Computed values

Formula & Space group & Method & Remark & Highest optical phonon frequency at Γ [cm-1] & experiment \\
\hline
Nd2SnS5 & Pbam & DFT-r2SCAN & without LO-TO splitting & 337 & - \\
MgTaNbO6 & No. 18 & DFT-r2SCAN & without LO-TO splitting & 910 & - \\
GeSiO4 & I-4 & DFT-r2SCAN & without LO-TO splitting & 1031 & - \\
Cs2Pt3US6 & No. 69 & r2SCAN+rVV10 & without LO-TO splitting & 374 & - \\
InCrO3 & R-3 & r2SCAN+U & without LO-TO splitting & 654 & - \\
rock-salt ScN & Fm-3m & DFT-r2SCAN & without LO-TO splitting & 300 & ScN (Fm-3m): highest zone-centre phonon 340.7 cm⁻¹ (film, spectroscopic ellipsometry) \\
BiMg2RhO6 & No. 146 & DFT-r2SCAN & without LO-TO splitting & 583 & - \\
BiMnSnO6 & No. 7 & r2SCAN+U & has imaginary modes; without LO-TO splitting & 706 & - \\
CaLa2VO6 & No. 14 & r2SCAN+U & without LO-TO splitting & 675 & - \\
CoSbF5 & No. 15 & r2SCAN+U & has imaginary modes; without LO-TO splitting & 540 & - \\
ZrOSe & No. 198 & DFT-r2SCAN & without LO-TO splitting & 521 & - \\
corundum-type chromic oxide & - & r2SCAN+U & without LO-TO splitting & 678 & - \\
Ba3AgF7 & Cmcm & DFT-r2SCAN & has imaginary modes; without LO-TO splitting & 337 & - \\
T-gadolinium tantalate & - & DFT-r2SCAN & without LO-TO splitting & 819 & - \\
C15 TaCo2 & Fd-3m & DFT-r2SCAN & without LO-TO splitting & 380 & - \\
Ho7PtI12 & No. 148 & r2SCAN+rVV10 & has imaginary modes; without LO-TO splitting & 177 & - \\
AgCu2AsS4 & I-42m & DFT-r2SCAN & without LO-TO splitting & 345 & - \\
Na2PtTeO6 & No. 163 & DFT-r2SCAN & without LO-TO splitting & 668 & - \\
Zn2V3O8 & No. 1 & r2SCAN+U & without LO-TO splitting & 768 & - \\
Ag2In2GeO6 & No. 12 & DFT-r2SCAN & without LO-TO splitting & 626 & - \\
BaPdO3 & P63/mmc & DFT-r2SCAN & has imaginary modes; without LO-TO splitting & 598 & - \\
scandium carbonate (Sc2(CO3)3) & No. 199 & DFT-r2SCAN & has imaginary modes; without LO-TO splitting & 1631 & - \\
TmMoO4Cl & No. 12 & DFT-r2SCAN & without LO-TO splitting & 973 & - \\
huntite-type yttrium chromium borate & - & r2SCAN+U & without LO-TO splitting & 1328 & - \\
CsLiCl2 & C2/c & r2SCAN+rVV10 & without LO-TO splitting & 430 & - \\
ordered Mg0.25Cd0.75S & No. 215 & r2SCAN+rVV10 & without LO-TO splitting & 338 & - \\
Zn5In2S8 & No. 119 & DFT-r2SCAN & without LO-TO splitting & 345 & - \\
ErCu3O2(SeO3)2Cl & Pmmn & DFT-r2SCAN & without LO-TO splitting & 820 & - \\
Dy3CuSiS7 & P63 & DFT-r2SCAN & without LO-TO splitting & 561 & - \\
tantalum trisulfide (TaS3) & No. 12 & r2SCAN+rVV10 & without LO-TO splitting & 501 & - \\
ordered CuAlSe0.5S1.5 & No. 5 & DFT-r2SCAN & without LO-TO splitting & 437 & - \\
Gd2Hf2O5S2 & I4/mmm & DFT-r2SCAN & without LO-TO splitting & 864 & - \\